| Compound | Space group | Case | measured | Method | Remark | Result |
|---|---|---|---|---|---|---|
| D022 TiAl3 | I4/mmm | (100) surface, 5.8 Å film | - | MACE-MPA-0 (machine-learned potential) | - | surface energy 1.7 J/m² |
| Ni3Sn4 | C2/m | - | - | LDA | - | density of states within about 0.2 eV of the Fermi level 0.449 states/eV per atom |
| (111) indium surface | Im$\bar{3}$m | 5.5 Å thick layer | bulk In (I4/mmm): band gap = 0 eV (a metal, no gap) | PBEsol | - | theoretical band gap 0.0 eV |
| lead metastannate | Cmcm | neutral Sn vacancy, 30-atom host supercell, chemical potentials taken from the elemental phases | - | PBEsol+D3(BJ) | doubtful: it includes the strain energy of another functional's geometry | formation energy 8.4 eV |
| HfTiGeSi$_3$ | C2 | - | - | SevenNet-l3i5 (machine-learned potential) | - | formation energy -0.5 eV per atom |
| SiGeN$_2$O | P2$_1$ | - | - | HSE06@PBE | - | theoretical band gap 5.6 eV |
| MgZn4SSe4 | R3m | - | - | PBEsol | - | lattice constant a 3.977 Å; lattice constant c 49.06 Å; density 4.699 g/cm³; mean distance to the nearest neighbour 2.416 Å; shortest distance between two atoms 2.320 Å |
| rock-salt TiN | Fm-3m | (001) surface, 10.6 Å film | bulk TiN (rock-salt (B1), Fm-3m): band gap = 0 eV (a metal, no gap) | LDA (VWN) | - | theoretical band gap 0.0 eV |
| YZnAsO | P4/nmm | neutral Y-on-Zn antisite, 32-atom cell, from the pure elements | - | MACE-MPA-0 (machine-learned potential) | - | formation energy -0.6 eV |
| beta-Y2Si2O7 | C2/m | - | - | revPBE | - | mean electron effective mass 0.55 electron masses |
| lithium hexafluoroferrate(III) | P$\bar{3}$1m | neutral Li vacancy (site 1 of 2), supercell of 30 atoms | - | LDA | - | net spin moment of the cell 14 μB; largest spin moment on one atom 3.794 μB |
| (10$\bar{1}$0) MgLiP surface | P$\bar{6}$2m | 11.3 Å thick layer | - | PBEsol | doubtful: it includes the strain energy of another functional's geometry | surface energy 1.1 J/m² |
| NaBiSe$_2$ | R3m | - | - | PBEsol | - | lattice constant a 4.911 Å; lattice constant c 19.14 Å |
| alpha-Zr | P63/mmc | (0001) surface, 5.2 Å film | Zr (hcp, P63/mmc): work function = 4.1 eV (298.15 K) | PBEsol | - | work function 4.1 eV |
| Sn4S4Se3Te | P3m1 | - | - | PBE+D3(BJ) | - | density of states within about 0.4 eV of the Fermi level 0.164 states/eV per atom |
| Hf$_2$GeSiO$_8$ | C2 | neutral O vacancy (next to 1 Ge), 24-atom host supercell, chemical potentials taken from the elemental phases | - | MACE-MPA-0 (machine-learned potential) | - | formation energy 4.2 eV |
| ilmenite sodium bismuthate(V) | - | Li-for-Na substitution, site fraction 1/6 | - | PBE | - | substitution energy 0.0 eV |
| LaCu$_2$ | P6/mmm | - | volume = 20.81 Å³/atom (diffraction) | PBE | - | volume 21 Å³ per atom |
| (0001) Li$_5$Sn$_2$ surface | R$\bar{3}$m | 13.2 Å thick layer | - | PBE | - | surface energy 0.7 J/m² |
| Be2BrCl3 | Cm | - | - | r²SCAN+D3(BJ) | - | theoretical band gap 6.7 eV |
| hcp rhenium | - | substitutional Mo, site fraction 1/36 | - | LDA | - | density of states within about 0.4 eV of the Fermi level 0.853 states/eV per atom |
| orthorhombic tantalum nickel selenide | - | sheet, 1 monolayer | - | PBE+D3(BJ) | - | formation energy -0.6 eV per atom |
| (100) anti-K2NiF4-type Ca$_4$P$_2$O surface | - | 4.5 Å thick layer | - | PBE+D4 | - | ionization potential 3.0 eV |
| Sc4InN5 | C2/m | - | - | PBEsol | - | volume 11 Å³ per atom |
| GeSi3O8 | Cmmm | neutral O vacancy (site 1 of 3), 24-atom cell, from the pure elements | - | MS2 | doubtful: it includes the strain energy of another functional's geometry | formation energy 6.6 eV |
| (11$\bar{2}$0) SnPbSi$_6$ surface | R3m | 12.3 Å thick layer | - | PBE | - | work function 4.8 eV |
| In2GaTe2Se | P3m1 | - | - | r2SCAN | - | density of states within about 0.2 eV of the Fermi level 0.355 states/eV per atom |
| rhombohedral GeSe | R3m | neutral Ge vacancy, 32-atom cell, Ge-rich | - | rev-vdW-DF2 | - | formation energy 1.0 eV |
| In$_4$P$_3$As | I2$_1$2$_1$2$_1$ | - | - | PBE+rVV10L | - | theoretical band gap 0.1 eV |
| WSSe | R3m | sheet, 1 monolayer | WSSe (R3m): optical gap = 1.77 eV (film, 1 layer, 295 K, micro-photoluminescence peak) | HSE06 | - | theoretical band gap 2.4 eV |
| Ru$_2$RhPt | Pmm2 | - | - | PBEsol | - | density of states within about 0.4 eV of the Fermi level 1.261 states/eV per atom; shear modulus (Hill average) 126.1 GPa; Young's modulus (Hill average) 334.5 GPa; Poisson's ratio (Hill average) 0.326 |
| palladium monosilicide | P2$_1$3 | As-for-Si substitution, site fraction 1/16 | - | r2SCAN | - | lattice constant a 4.864 Å; mean distance from the doped site to its 13 nearest neighbours 2.864 Å; change in volume per atom 1.198 % |